Calculated properties

Si: the Si(001) surface with 1 C, 1 O and 2 H added, and 1 Si removed, structure 4a14aa was studied in our DFT code (PBEsol), where its energy from the start equals -3.93 eV.
LAU-type SiO2 containing 0 sulfur bridges was studied in PBE perturbation theory for the electronic part and Born charges, with r²SCAN-D4 force constants, where its static permittivity equals 3.22.
AgCuZnCl4 [Cmcm] was studied in r2SCAN, where its net moment equals 0.00 μB per atom.
Within r2SCAN, HfO2: monoclinic HfO2 with 1 O and 1 H added, in charge state +1, structure a82e6a is found to have an energy from the start of -0.42 eV.
SrSnN2 [I-42d] was studied in HSE06, where its calculated band gap equals 2.18 eV.
HfN on nitride planes Al·Al·Al·Al·Al·In·Al on GaN at +0% strain, In in channel plane 5 was studied in our DFT code (LDA) (remark: planes in order from the GaN), where its sheet density equals 9.87 10¹²/cm², its least buckling of a nitride plane equals 0.55 Å, its depth of the electron gas equals 9.71 Å and its subband splitting equals 0.850 eV.
ScAlCO [P63mc] (gap: HSE06) was studied in the Bethe-Salpeter equation (on r²SCAN's bands, from HSE06's gap), where its photon energy of the first bright exciton (counted from HSE06's gap) equals 3.27 eV.
In the lab, BiOI (P4/nmm) shows a volume of 24.34 Å³/atom (295 K, diffraction). Within r²SCAN+rVV10, matlockite-type BiOI is found to have a volume of 24.5 Å³ per atom.
Within our DFT code (PBE-D3), HF with trifluoroacetic acid, 175 °C, 3000 Pa (remark: the pressure is the additive's, beside 1,000 Pa of HF) is found to have a helper's saddle energy on nitride of -0.64 eV, a helper's share of the nitride's rate of 0.98, a helper's saddle energy on oxide of 0.03 eV and a log10 of the selectivity for nitride of 6.03.
Within r2SCAN, the (001) surface of Pt2PdSi [I4/mcm] is found to have a work function of 5.14 eV.
Within PBE bands corrected to HSE06 with PBE electron-phonon scattering, in an energy-diffusion equation, 20 µm of 2H-Al3GaN4, doped to 4e15 cm⁻³ is found to have a field at which electrons ionise 10⁴ times per cm of 6.00 MV/cm.
Within our DFT code (PBE), GaInAs2 on Ga3InAs2Sb2 (ε = +0%) with anion-first stacking (remark: positive if it keeps its carrier in the second material) is found to have a valence band offset of 0.256 eV and a conduction band offset of -0.112 eV.
Within the study of a defect (r²SCAN+rVV10, against HSE06's band edges), an interstitial H atom (H_i) in monoclinic Ca2BiI [C2/c, #15] is found to have a formation energy of interstitial H⁺ at the valence-band top of 0.85 eV and a defect's formation energy in mid-gap, under the growth that favours it of 1.23 eV.
LaPtAgPbSn [P4/nmm] was studied in PBEsol, where its density equals 10.75 g/cm³ and its states at Fermi level equals 0.36 per eV per atom.
orthorhombic SrSc2Se4 [Pnma, #62] was studied in HSE06, where its calculated least direct gap equals 1.80 eV.
Within r2SCAN, hexagonal RaPt [P6_3/mmc, #194] is found to have a density of 10.76 g/cm³, an energy above competing phases of -43 meV/atom, a cohesive energy of 4.32 eV/atom and a states at Fermi level of 0.21 per eV per atom.
Ru: the Ru(0001) surface with 1 Cl, 1 O and 2 H added, structure ebb8b1 was studied in r2SCAN, where its energy from the start equals -0.22 eV.
Within r²SCAN+rVV10, the tetragonal LaAgSi (110) surface [I4_1md, #109] is found to have a surface energy of 1.25 J/m².
monoclinic BiBr3 [C2/m, #12] was studied in r²SCAN+D4, where its net moment equals 0.00 μB per atom.
Within r2SCAN, orthorhombic BaSiO3 [P2_12_12_1, #19] is found to have a net moment of 0.00 μB per atom.
Within our DFT code (PBEsol), ZrO2: monoclinic ZrO2 with 2 N and 3 H added, in charge state +1, structure e28dae is found to have an energy from the start of 0.23 eV.
Measurements on CsYZnSe3 (Cmcm) find a volume of 29.82 Å³/atom (153 K, diffraction). Within r2SCAN, orthorhombic CsYZnSe3 [Cmcm, #63] is found to have a volume of 30.5 Å³ per atom.
orthorhombic Pd4PbGeAs2 [Imm2, #44] was studied in r²SCAN+rVV10, where its density equals 9.89 g/cm³, its energy above competing phases equals 54 meV/atom, its cohesive energy equals 4.25 eV/atom and its states at Fermi level equals 0.37 per eV per atom.
silicon doped with 2×10¹³ cm⁻³ of gallium at a strain of −0.6% was studied in VASP (PBEsol), where its binding energy equals 42.5 meV and its rms radius equals 2.60 nm.